- sillenite-type Bi12TiO20: revTPSS aggregate shear modulus 32.8 GPa, orientation-averaged Young's modulus 83.0 GPa, Poisson coefficient ν in the isotropic approximation 0.264, elastic constant C11 123 GPa, elastic constant C12 26.3 GPa, elastic constant C13 26.3 GPa [experimental value: C11 112 GPa (295 K, piezoelectric resonance), C12 26 GPa (295 K, piezoelectric resonance)]
- YCd4O(BO3)3 (Cm), based on the r2SCAN crystal structure: B3LYP calculated band gap Eg 4.09 eV
- K4Si23 clathrate: PBE0 lattice parameter along the a axis 10.273 Å [experimental value: a = 10.3 Å (single crystal)]
- Magnéli phase tetratitanium heptoxide: r²SCANh spin moment of titanium 0.50 μB
- TiBe12 (I4/mmm): rev-vdW-DF2 mean atomic volume 8.5 Å^3/atom
- rhodium triarsenide (Im-3): HSEsol bulk elastic modulus 145 GPa [experimental value: bulk modulus 130 GPa (skutterudite)]
- SrHI3O9 (P2_1/c): PBE calculated direct gap Eg^dir 3.18 eV
- C12A7 (I-4): r²SCAN+rVV10 formation energy per atom -3.32 eV per atom [experimental value: Ca12Al14O33 (mayenite, I-43d): formation enthalpy -19431 kJ/mol (298 K)]